First-principles data

When BaAl2Te4 (I422) is calculated with r2SCAN, the volume is 36.1 Å³ per atom. As measured, BaAl2Te4 (P4/nbm) has a volume of 34.77 Å³/atom (diffraction).
We ran PBEsol on Ca8Si19O40F12 (P1) and found that its volume is 13.9 Å³ per atom.
When Ag2ZrCl6 (P-31m) is calculated with r2SCAN+rVV10, the volume is 23.9 Å³ per atom.
We ran r2SCAN on Rb2TlI3 (P-3m1) and found that its volume is 41.5 Å³ per atom.